Simulation summary

1. PbF$_{2}$ (lead(II) fluoride) in Fm-3m, No. 225: r²SCAN Hill shear modulus 24.90 GPa, Young's modulus E in the Hill approximation 67.54 GPa, second-order elastic constant C$_{11}$ 114.2 GPa, second-order elastic constant C$_{12}$ 60.45 GPa, second-order elastic constant C$_{44}$ 23.65 GPa [measured: shear modulus 22.7 GPa (β), Young's modulus 60.6 GPa (β), C11 88.8 GPa (fluorite, single crystal), C12 46 GPa (cubic), C44 24.54 GPa (cubic, single crystal, 300 K)]
2. PbNa$_{2}$K$_{2}$O$_{4}$ in C2/m, No. 12: GW (G0W0 from r2SCAN) calculated band gap 2.3 eV
3. Al$_{2}$NP in Pmn2$_{1}$, No. 31, using the Ga$_{2}$NP cell parameters: PBEsol (remark: doubtful: the gap is so narrow that the bands may be crossed or inverted) calculated band gap 0.1 eV
4. rhombohedral BTO in R3m, No. 160, at p = 16 GPa: PET-OMAD-S (machine-learned potential) Hill shear modulus 140.3 GPa, Young's modulus E in the Hill approximation 352.3 GPa, Poisson's ratio ν$_{H}$ in the Hill approximation 0.256, longitudinal sound velocity v$_{l}$ (polycrystalline) 8.000 km s⁻¹, transverse acoustic velocity v$_{T}$ in polycrystalline form 4.583 km s⁻¹, elastic Debye temperature θ$_{D}$ 669.7 K [measured: BaTiO3 (P4mm) at ambient pressure: Young's modulus 110 GPa (298 K, poled ceramic), longitudinal speed of sound 5470 m/s, or 5.47 km/s (298 K, poled ceramic, along poling axis, constant D (piezoelectrically stiffened)), transverse speed of sound 3.03 km/s (293 K, sample density 5.5 g/cm3); BaTiO3 (tetragonal, P4mm) at ambient pressure: shear modulus 67 GPa (polycrystal, 293 K), Poisson's ratio 0.332 (293 K, polycrystal average from single-crystal data)]
5. ZnCuNiMg in F-43m, No. 216, at p = 5 GPa: SCAN density of states within about 0.2 eV of the Fermi energy 0.395 states/eV per atom, mean Fermi velocity ⟨v$_{F}$⟩ 8.098 10⁵ m/s
6. LiGaTe$_{2}$ (lithium gallium telluride) in I4/mcm, No. 140: PET-OMAD-S (machine-learned potential) (remark: without LO-TO splitting) highest Γ-point phonon frequency 220 cm^-1 [measured: LiGaTe2 (I-42d): highest zone-centre phonon 340 cm⁻¹ (Raman and infrared spectra)]
7. Mg3HgS4 in P-43m, +3% biaxial strain in the (110) plane, other dimensions held: vdW-DF-cx strain energy E$_{s}$ 16.34 meV atom⁻¹, mean in-plane normal stress in the tension-positive convention 3.460 GPa
8. YKSeTe in R3m, No. 160: PBEsol (remark: without LO-TO splitting) highest Γ-point phonon frequency 197 cm^-1
9. Ba2LuZrO6 in C2/m: HSE06 heat of formation -3.0 eV per atom
10. W$_{2}$GeSi$_{3}$ in P4/mmm, No. 123: PBEsol intrinsic resistivity at 300 K 14 uOhm cm
11. W$_{2}$SrBaO$_{8}$ in I-4m2, No. 119: r2SCAN-L electron band mass 1.16 m₀
12. Ag$_{3}$Sc$_{2}$Mg$_{2}$ in R-3m, No. 166: r²SCAN intrinsic resistivity at 300 K 28 uOhm cm
13. Cu$_{9}$Au$_{2}$Ag in P-3m1, No. 164: r²SCAN lowest zone-center optical phonon frequency (negative if imaginary) 70.49 cm^-1
14. PdMo$_{2}$V$_{3}$ in P4/mmm, No. 123: PET-MAD-S 1.6 (machine-learned potential) lowest zone-center optical phonon frequency (negative if imaginary) 102.5 cm^-1
15. TiSnO4 in I-4m2, +4.5% biaxial strain in the (001) plane: r²SCAN unit-cell edge length a 4.035 Å, lattice parameter c 9.711 Å, D$_{calc}$ 4.844 g/cm^3, mean NN distance 2.002 Å, minimum first-shell coordination distance d$_{min}$ of Sn 2.064 Å, maximum distance from Sn to its first-shell neighbors 2.073 Å
16. GaInPd$_{2}$Ti$_{2}$ in P-6m2, No. 187: r²SCAN c-axis resistivity scaling figure of merit (ρ$_{0λ}$) 5.101 10⁻¹⁶ Ω m²